Simulation summary

* InGa3Al3N7 [Cm]: rSCAN (remark: doubtful: it includes the strain energy of another functional's geometry) heat of formation -1.00 eV atom⁻¹
* HfVSn2S8 [C2/m]: DFT (PBEsol) heat of formation -0.76 eV atom⁻¹
* WHfO4 [Pmn21]: DFT (PBE) (remark: doubtful) heat of formation -2.50 eV atom⁻¹
* CsGaF4 [I-4m2]: r2SCAN meta-GGA heat of formation -2.91 eV atom⁻¹
* molybdenum phosphide [Fm-3m]: DFT-LDA (remark: doubtful: it includes the strain energy of another functional's geometry) heat of formation -0.08 eV atom⁻¹
* MgZn2O3 [P63mc]: DFT (PBEsol) heat of formation -1.90 eV atom⁻¹
* Fe2CoNi [Cmmm]: MACE-MPA-0 (machine-learned potential) heat of formation 0.00 eV atom⁻¹
* HfNb3Si4 [Pm]: LAK (remark: doubtful: it includes the strain energy of another functional's geometry) heat of formation -0.59 eV atom⁻¹
* TaTi3Se8 [P-3m1]: PBE+D3(BJ) heat of formation -1.04 eV atom⁻¹
* B5P3AsSb [R3m]: DFT (PBEsol) (remark: doubtful: it relaxed to a cell whose proportions differ from the given one's by over 8%) heat of formation -0.09 eV atom⁻¹
* Mg2CdZnO4 [Pm]: DFT (PBE) heat of formation -1.92 eV atom⁻¹
* La3Mn3Sn4 [Fdd2]: DFT (PBE) heat of formation -0.27 eV atom⁻¹
* MoWSe4 [P-3m1]: rSCAN (remark: doubtful: it includes the strain energy of another functional's geometry) heat of formation -0.68 eV atom⁻¹
* tetragonal WO3 [P4/ncc]: r2SCAN meta-GGA heat of formation -2.31 eV atom⁻¹ [experiment: WO3 (P21/c): formation enthalpy = -842.9 kJ/mol]
* Hg4STe3 [P-4m2]: PBEsol+D3(BJ) (remark: doubtful: it includes the strain energy of another functional's geometry) heat of formation -0.07 eV atom⁻¹
* W3Co3Ge2Si [P-6]: DFT (PBE) (remark: doubtful: it includes the strain energy of another functional's geometry) heat of formation -0.05 eV atom⁻¹
* CoNi3Si8 [Cmmm]: SCAN (remark: doubtful: it includes the strain energy of another functional's geometry) heat of formation -0.39 eV atom⁻¹
* RuNi3Si2 [P-3m1]: PET-OMat-S (machine-learned potential) heat of formation -0.47 eV atom⁻¹
* Ni4Ag3In3 [P2/m]: DFT (PBE) heat of formation 0.05 eV atom⁻¹
* YScN2 [P4/mmm]: r2SCAN meta-GGA heat of formation -2.03 eV atom⁻¹
* 2H-tungsten ditelluride [P63/mmc]: WC (remark: doubtful: it includes the strain energy of another functional's geometry) heat of formation -0.10 eV atom⁻¹ [experiment: WTe2 (Pmn21): formation enthalpy = -38 kJ/mol (single crystal, 298.15 K, fluorine combustion calorimetry)]
* VMo3S8 [P-6m2]: PBE+D3(BJ) (remark: doubtful) heat of formation -1.01 eV atom⁻¹
* MnCoPd3Cu3 [P-4m2]: SevenNet-l3i5 (machine-learned potential) heat of formation -0.08 eV atom⁻¹
* Sc2Ru3Ni3C2 [P-4m2]: PET-OMat-S (machine-learned potential) heat of formation -0.31 eV atom⁻¹
* YScAl2O6 [P21/c]: DFT (PBEsol) (remark: doubtful) heat of formation -3.15 eV atom⁻¹
* CoAl3 [P4/mmm]: r2SCAN+rVV10 heat of formation -0.22 eV atom⁻¹ [experiment: CoAl3 (phase not stated): formation enthalpy = -36.4 kcal/mol (298 K)]
* MgSnO2 [P4/nmm]: SevenNet-l3i5 (machine-learned potential) (remark: doubtful: it includes the strain energy of another functional's geometry) heat of formation -1.77 eV atom⁻¹
* TaNb2CN2 [P-6m2]: DFT (PBEsol) heat of formation -1.02 eV atom⁻¹
* Nb3Mo3PtAl [R3]: PW91 heat of formation -0.25 eV atom⁻¹
* W3SnSSe7 [P3m1]: PET-MAD-S 1.6 (machine-learned potential) (remark: doubtful: it includes the strain energy of another functional's geometry) heat of formation -0.41 eV atom⁻¹
* GeBiSbTe4 [R3m]: DFT (PBEsol) heat of formation -0.02 eV atom⁻¹
* GeBi2Sb2Te7 [P3m1]: DFT-LDA heat of formation -0.14 eV atom⁻¹